At the r2SCAN level, La2Sc2In2O (I4/mmm, tetragonal) shows an a-axis length of 4.549 Å and a c-axis lattice parameter of 16.84 Å.
According to r2SCAN, P(Te) (site 2 of 2) in ordered ZnTe0.4S0.2Se0.4 (P1, triclinic) (P doping level: 25%) has an a-axis length of 5.729 Å, a lattice constant b of 6.976 Å, a c-axis lattice parameter of 7.008 Å, a doped-site bond distance d_avg, averaged over the 4 nearest neighbours of 2.318 Å and a ΔV/V (per-atom volumes) of -3.675 %.
According to r2SCAN, Ti4NiAl7 (Immm, orthorhombic) has an a-axis length of 3.873 Å, a lattice constant b of 7.814 Å, a c-axis lattice parameter of 12.04 Å, a density ρ of 4.002 g/cc, an average nearest-neighbor distance of 2.684 Å and a shortest interatomic distance d_min of 2.642 Å.
According to r2SCAN, PdPtGe (P3m1, trigonal) has an a-axis length of 4.052 Å, a c-axis lattice parameter of 6.817 Å, a density ρ of 12.82 g/cc, an average nearest-neighbor distance of 2.498 Å and a shortest interatomic distance d_min of 2.483 Å.
When Na2Mn3Cl8 (R-3m) is measured, a = 7.456, c = 19.591 Å (powder, 300 K, X-ray and neutron diffraction). At the PBEsol level, Na2Mn3Cl8 (R-3m, rhombohedral) shows an a-axis length of 7.344 Å and a c-axis lattice parameter of 19.49 Å.
At the r2SCAN+D3(BJ) level, Te(Se) (site 1 of 2) in ε-indium monoselenide (1 out of 16) shows an a-axis length of 4.041 Å, a c-axis lattice parameter of 16.99 Å, a doped-site bond distance d_avg, averaged over the 3 nearest neighbours of 2.801 Å and a ΔV/V (per-atom volumes) of 1.542 %.
According to r2SCAN, Al(Co) (site 2 of 3) in Fe7Co5Ni2 (P4/mmm, tetragonal) (Al doping level: 20%) (remark: doubtful) has an a-axis length of 2.804 Å and a c-axis lattice parameter of 20.70 Å.
According to HSE06, Ti(In) in orthorhombic perovskite yttrium indium oxide (1 out of 8) has an a-axis length of 5.769 Å, a lattice constant b of 8.082 Å, a c-axis lattice parameter of 5.453 Å, a doped-site bond distance d_avg, averaged over the 6 nearest neighbours of 2.075 Å and a ΔV/V (per-atom volumes) of -1.286 %.
According to r2SCAN, Si substituting for Sn in Zn2Sn2AsSb3 (C2) (1 in 8) has an a-axis length of 13.76 Å, a lattice constant b of 6.183 Å, a c-axis lattice parameter of 6.172 Å, a doped-site bond distance d_avg, averaged over the 4 nearest neighbours of 2.574 Å and a ΔV/V (per-atom volumes) of -1.750 %.
According to r2SCAN, Sc4BiS2 (P2_1/m, monoclinic) has an a-axis length of 3.845 Å, a lattice constant b of 12.44 Å and a c-axis lattice parameter of 6.395 Å.
According to r2SCAN, Ta(Nb) in Nb2Cr3Si (P6_3/mmc, hexagonal) (Ta doping level: 8.33%) has an a-axis length of 4.831 Å, a c-axis lattice parameter of 8.119 Å, a doped-site bond distance d_avg, averaged over the 16 nearest neighbours of 2.886 Å and a ΔV/V (per-atom volumes) of -0.059 %.
According to r2SCAN, Cr substituting for Nb in Nb2C (Pbcn) (1 in 16) has an a-axis length of 4.926 Å, a lattice constant b of 6.225 Å, a c-axis lattice parameter of 5.391 Å, a doped-site bond distance d_avg, averaged over the 3 nearest neighbours of 2.062 Å and a ΔV/V (per-atom volumes) of -1.882 %.
At the r2SCAN level, SrIr2O6 (P-31m, trigonal) shows an a-axis length of 5.306 Å, a c-axis lattice parameter of 5.200 Å, a density ρ of 7.441 g/cc and an average nearest-neighbor distance of 2.030 Å.
According to HSE06, InAl2P3 (R3, rhombohedral) has an a-axis length of 6.859 Å and a c-axis lattice parameter of 19.53 Å.
According to r2SCAN, Mg(Zn) (site 5 of 8) in ZnS (zinc sulfide) (P3m1, trigonal) (1 out of 24) has an a-axis length of 3.817 Å, a c-axis lattice parameter of 24.98 Å, a doped-site bond distance d_avg, averaged over the 4 nearest neighbours of 2.421 Å and a ΔV/V (per-atom volumes) of 0.638 %.
At the r2SCAN+rVV10 level, V2NbMoTe8 (Pmm2, orthorhombic) shows an a-axis length of 3.629 Å, a lattice constant b of 13.78 Å and a c-axis lattice parameter of 6.278 Å.
At the r2SCAN level, In4PAs3 (R-3m) shows an a-axis length of 3.979 Å, a c-axis lattice parameter of 39.19 Å, a density ρ of 6.630 g/cc, an average nearest-neighbor distance of 2.802 Å and a shortest interatomic distance d_min of 2.765 Å.
At the r2SCAN level, Sr2Ag2SeTeF2 (P4mm, tetragonal) shows an a-axis length of 4.246 Å and a c-axis lattice parameter of 9.515 Å.
At the r2SCAN level, WO2 (tungsten dioxide) (Fm-3m, cubic) shows an a-axis length of 4.904 Å.
According to r2SCAN, O substituting for C (site 1 of 2) in GeSi11C2 (R3m) (1 in 6) has an a-axis length of 3.744 Å, a c-axis lattice parameter of 62.33 Å, a mean separation between the doped site and its nearest neighbour (NN) of 1.656 Å and a ΔV/V (per-atom volumes) of 3.380 %.
At the r2SCAN level, NaRuBi2O6 (R3, rhombohedral) shows an a-axis length of 5.676 Å and a c-axis lattice parameter of 14.54 Å.
According to r2SCAN, Bi substituting for Te (site 3 of 5) in TlGe3SbTe5 (Cm) (1 in 15) has an a-axis length of 7.409 Å, a lattice constant b of 4.248 Å, a c-axis lattice parameter of 19.38 Å, a doped-site bond distance d_avg, averaged over the 6 nearest neighbours of 3.045 Å and a ΔV/V (per-atom volumes) of -0.034 %.
At the HSE06 level, Ca3N2 (C2/m) shows an a-axis length of 14.94 Å, a lattice constant b of 3.772 Å and a c-axis lattice parameter of 9.298 Å.
According to r2SCAN, Nb substituting for Sn in ZrSnSe4 (I-4) (1 in 5) has an a-axis length of 5.977 Å, a c-axis lattice parameter of 11.01 Å, a doped-site bond distance d_avg, averaged over the 4 nearest neighbours of 2.423 Å and a ΔV/V (per-atom volumes) of -0.562 %.
Measurements on HfS3 (P21/m) find a = 5.092, b = 3.595, c = 8.967 Å (diffraction, on the paper's own axes). At the r2SCAN+rVV10 level, HfS3 (hafnium trisulfide) (P2_1/m, monoclinic) shows an a-axis length of 5.105 Å, a lattice constant b of 3.596 Å and a c-axis lattice parameter of 8.985 Å.
At the r2SCAN level, ordered In0.5Al0.5As0.625Sb0.375 (Cm, monoclinic) shows an a-axis length of 28.16 Å, a lattice constant b of 4.284 Å, a c-axis lattice parameter of 7.430 Å and a lattice parameter β (conventional cell) of 95.03 degrees.
According to r2SCAN, N substituting for P (site 1 of 2) in Sc4P3Te (P63/mmc) (1 in 18) has an a-axis length of 3.820 Å, a c-axis lattice parameter of 25.22 Å, a doped-site bond distance d_avg, averaged over the 6 nearest neighbours of 2.428 Å and a ΔV/V (per-atom volumes) of -1.696 %.
At the r2SCAN+D3(BJ) level, a vanadium-on-Hf substitution in Hf2TiS2Se4 (P-3m1, trigonal) (1 out of 8) shows an a-axis length of 3.619 Å, a c-axis lattice parameter of 18.02 Å, a doped-site bond distance d_avg, averaged over the 6 nearest neighbours of 2.556 Å and a ΔV/V (per-atom volumes) of -1.702 %.
At the r2SCAN level, Ba2AuAg3Sn4 (P-4m2, tetragonal) shows an a-axis length of 4.843 Å and a c-axis lattice parameter of 11.40 Å.
At the PBEsol level, Fe7Pt3Ni2 (P2/m, monoclinic) shows an a-axis length of 5.151 Å, a lattice constant b of 3.673 Å and a c-axis lattice parameter of 8.174 Å.
At the r2SCAN level, Ta(Sc) in ScAu2Zn (Fm-3m, cubic) (1 out of 8) shows an a-axis length of 6.516 Å, a doped-site bond distance d_avg, averaged over the 8 nearest neighbours of 2.765 Å and a ΔV/V (per-atom volumes) of -0.489 %.
In the lab, AgTaO3 (perovskite type) shows a density of 9.244 g/cm³ (X-ray cell volume). At the HSE06 level, tetragonal silver tantalate shows an a-axis length of 5.549 Å, a c-axis lattice parameter of 3.961 Å, a density ρ of 9.171 g/cc, an average nearest-neighbor distance of 2.102 Å and a shortest interatomic distance d_min of 1.981 Å.